Calculated properties

HSE06 predicts that the (010) surface of Sb4SeTe5 (C2/m) (4.2 Å film) has a calculated minimum direct band gap of 1.815 eV.
HSE06@PBE gives CuPt-ordered In₀.₅Al₀.₅P a calculated minimum direct band gap of 2.191 eV. Measurements on In0.5Al0.5P (alloy, F-43m) find a smallest direct gap of 2.69 eV (film, 5 K).
LDA predicts that ScSbSe₂Te (No. 160) has a calculated minimum direct band gap of 0.618 eV.
HSE06@PBE predicts that ordered Mg₀.₅Cd₀.₅Se (No. 156) has a calculated minimum direct band gap of 2.114 eV.
HSE06@PBE gives the (10-10) facet of aluminum nitride (AlN) (film 5.4 angstroms in thickness) a calculated minimum direct band gap of 3.922 eV. Experimentally, bulk AlN (wurtzite, P63mc) has a band gap of 6.23 eV (direct).
LDA gives the (100) facet of rutile-type silica (film 18.9 angstroms in thickness) a calculated minimum direct band gap of 4.637 eV. Measurements on bulk SiO2 (P42/mnm) find an optical gap of 8.75 eV (single crystal, 290 K, optical absorption threshold).
LDA predicts that the (100) surface of Ga3As2Bi (I-4m2) (8.5 Å film) has a calculated minimum direct band gap of 0.188 eV.
PBEsol predicts that the (111) facet of TeS₃ (No. 229) (film 9.6 angstroms in thickness) has a calculated minimum direct band gap of 0.351 eV.